DFT results

1. 1T-PtSe2, -1.2% equibiaxial strain in (0001): vdW-DF-C09 volume 20 Å³/atom; vs experiment: unstrained PtSe2 (P-3m1): volume = 20.18 Å³/atom (diffraction)
2. CuO2Sn [P4/nmm, no. 129]: vdW-DF-cx volume 14 Å³/atom